{"formula": "polonium dioxide (PoO₂)", "sg": "P-3m1, No. 164", "xc": "r²SCAN+D4, averaged at 300 K", "average effective mass of holes [m0]": 1.40}
{"formula": "CsCu3ZnTe3", "sg": "R3m", "xc": "r²SCAN+rVV10", "mass per unit volume [g/cm^3]": 5.33, "E_hull (compound itself excluded from the hull) [meV atom⁻¹]": 183, "E_coh [eV per atom]": 3.06, "electronic density of states at the Fermi level N(E_F) [per eV per atom]": 0.23}
{"formula": "Zr₄P₃Te₂", "sg": "P-3m1, No. 164", "xc": "r²SCAN+rVV10", "calculated band gap [eV]": 0.00}
{"formula": "Y₅Os₄Si₁₄", "sg": "P2₁/c, No. 14", "xc": "DFT (r2SCAN)", "ΔE_f [eV per atom]": -0.67}
{"formula": "Ca₃Sc₄Al₅", "sg": "P4/mmm, No. 123", "xc": "DFT (PBEsol)", "calculated band gap [eV]": 0.00}
{"formula": "potassium disulfide (K₂S₂)", "sg": "P-62m, No. 189", "xc": "r²SCAN+rVV10", "ε_s": 5.2}
{"formula": "lithium iodide (LiI)", "sg": "P4/nmm, No. 129", "xc": "HSE06+D3", "mean atomic volume [Å^3/atom]": 28.1, "experiment": "LiI (Fm-3m): volume 27.00 Å³/atom (diffraction)"}
{"formula": "CaIn₇Sn", "sg": "Cm, No. 8", "xc": "DFT (r2SCAN)", "mean atomic volume [Å^3/atom]": 26.9}